- Li2NbBiO6 (R-3), (11-20) surface, 10.5 Å film: HSE06@PBE theoretical electronic band gap 2.2 eV
- InSn (C2/m), (010) surface, 10.1 Å film: GGA-PBEsol theoretical electronic band gap 0.0 eV; vs measured: bulk InSn (phase not stated): band gap 0 eV (a metal, no gap)
- TlGaGe2Te2 (R3m), ultrathin sheet, number of layers: 1: HSE03 theoretical electronic band gap 0.2 eV
- Pb5S2Se2Te (R-3m), (11-20)-oriented surface, 6.5 Å thin film: HSE03 (remark: doubtful: the step to a band edge, which was taken from another method's bands, may not hold here) theoretical electronic band gap 0.0 eV
- rock-salt RbBr (Fm-3m), (110) surface, 14.5 Å film: PBE0@PBE theoretical electronic band gap 5.7 eV; vs measured: bulk RbBr (Fm-3m): optical gap 6.6 eV (lowest absorption peak)
- HfZrO4 (Cmmm), (100)-oriented surface, 13.8 Å thin film: HSE06@PBE theoretical electronic band gap 5.6 eV
- Cd5S3Se2 (R3m), (11-20)-oriented surface, 4.2 Å thin film: SCAN theoretical electronic band gap 2.4 eV
- BaSrHf2O6 (P4/mmm): vdW-DF-C09 theoretical electronic band gap 3.6 eV
- HfTiO4 (I-4m2): GGA-PBEsol theoretical electronic band gap 2.2 eV; vs measured: HfTiO4 (orthorhombic, Pbcn): optical gap 3.42 eV (film, as deposited, indirect allowed transition, XPS Hf:Ti 0.48:0.52, optical absorption)
- Cd2ZnS2Se (Imm2), (100)-oriented surface, 6.1 Å thin film: GLLB-SC theoretical electronic band gap 3.4 eV
- Ga2AlN3 (Pm): HSE theoretical electronic band gap 3.7 eV; vs measured: Ga2AlN3 (alloy, P63mc): band gap 4.09 eV (film, photoluminescence peak)
- corundum-type In2O3 (R-3c): HSE06@PBE theoretical electronic band gap 2.4 eV; vs measured: optical gap 3.7 eV (corundum (α))